DFT results

Calculations on 2H β-gallium selenide with PBE+D3(BJ) yield an E_f of -0.56 eV per atom. When GaSe (P-6m2) is measured, the formation enthalpy is -159 kJ/mol, or -0.824 eV/atom (298 K).

Calculations on rocksalt germanium selenide with r2SCAN yield an E_f of -0.14 eV per atom. As measured, GeSe (Pnma) has a formation enthalpy of -50.3 kJ/mol (298.15 K, fluorine combustion calorimetry).

Calculations on Tm3FeSi3 (C2/m) with PBE yield an E_f of -0.75 eV per atom.

Calculations on barium hafnium sulfide (P6_3/mmc) with MACE-MPA-0 (machine-learned potential) yield an E_f of -1.79 eV per atom.

With PET-OMat-S (machine-learned potential), we obtain for MoZrS4 (Cmmm) an E_f of -0.86 eV per atom.

Calculations on WSiC2 (R3m) with PBE yield an E_f of 0.28 eV per atom.

With vdW-DF-C09, we obtain for HfTiN2 (Pmmn) an E_f of -2.17 eV per atom.

Calculations on PdAuIn8 (C222) with PBE yield an E_f of -0.16 eV per atom.

Calculations on ZrNb2MoN4 (P3m1) with r2SCAN yield an E_f of -1.08 eV per atom.

Calculations on W2Al2BC (Amm2) with revPBE (remark: doubtful: it includes the strain energy of another functional's geometry) yield an E_f of 0.20 eV per atom.

Calculations on Sc4Al3N7 (R-3m) (ordered, space group R-3m, 43% unlike pairs) with PBEsol yield an E_f of -1.72 eV per atom.

Calculations on Ga3P2Sb (P3m1) with PBE yield an E_f of -0.26 eV per atom.

Calculations on YSc2Ga3N6 (P3m1) with PBEsol yield an E_f of -1.03 eV per atom.

Calculations on spinel CuCr2Se4 with PBEsol yield an E_f of -0.45 eV per atom.

Calculations on LiBaGaP2 (I-4m2) with RPBE yield an E_f of -0.78 eV per atom.

Calculations on RuCoGeSi (Pmn21) with PBEsol yield an E_f of -0.41 eV per atom.

With r2SCAN, we obtain for Sn3Se2Te (P-3m1) an E_f of -0.35 eV per atom.

Calculations on HfVS4 (P-3m1) with r2SCAN (remark: doubtful: it includes the strain energy of another functional's geometry) yield an E_f of -1.36 eV per atom.

With PBE, we obtain for Nb4VN5 (I4/mmm) an E_f of -0.96 eV per atom.

With PBE, we obtain for Ta2PdS6 (C2/m) (remark: doubtful: it includes the strain energy of another functional's geometry) an E_f of -0.88 eV per atom.

Calculations on calcium metaplumbate (I4/mcm) with MACE-MPA-0 (machine-learned potential) yield an E_f of -1.80 eV per atom.

Calculations on fluorite-type PtSn2 (Fm-3m) with PBE yield an E_f of -0.44 eV per atom.

Calculations on KZn4As3 (P4/mmm) with PBEsol+D3(BJ) (remark: doubtful: it includes the strain energy of another functional's geometry) yield an E_f of -0.21 eV per atom.

With PBE+D3(BJ), we obtain for ReSSe (P-6m2) an E_f of -0.23 eV per atom.

With revPBE, we obtain for Al2B4N5P (Amm2) (remark: doubtful: it includes the strain energy of another functional's geometry) an E_f of -0.41 eV per atom.

With PET-MAD-S 1.6 (machine-learned potential), we obtain for alpha-tin monoselenide (Pnma) (remark: doubtful: it includes the strain energy of another functional's geometry) an E_f of -0.45 eV per atom. Experimentally, it has a formation enthalpy of -0.46 eV/atom (298.15 K).

With SevenNet-0 (machine-learned potential), we obtain for ScCu2InO4 (P312) an E_f of -1.79 eV per atom.

With MACE-MPA-0+D3(BJ) (machine-learned potential), we obtain for InGa3Se2S2 (P3m1) an E_f of -0.62 eV per atom.

With PW91, we obtain for BiVSe4 (Cmmm) (remark: doubtful: it includes the strain energy of another functional's geometry) an E_f of -0.22 eV per atom.

With LDA, we obtain for Pt3Se2Te4 (C2/m) (ordered, space group C2/m, 50% unlike pairs) (remark: doubtful: it includes the strain energy of another functional's geometry) an E_f of -0.39 eV per atom.

Calculations on Sc2BiNiO6 (R3) with PBEsol yield an E_f of -2.25 eV per atom.

With r2SCAN, we obtain for HZO (R-3m) an E_f of -3.80 eV per atom.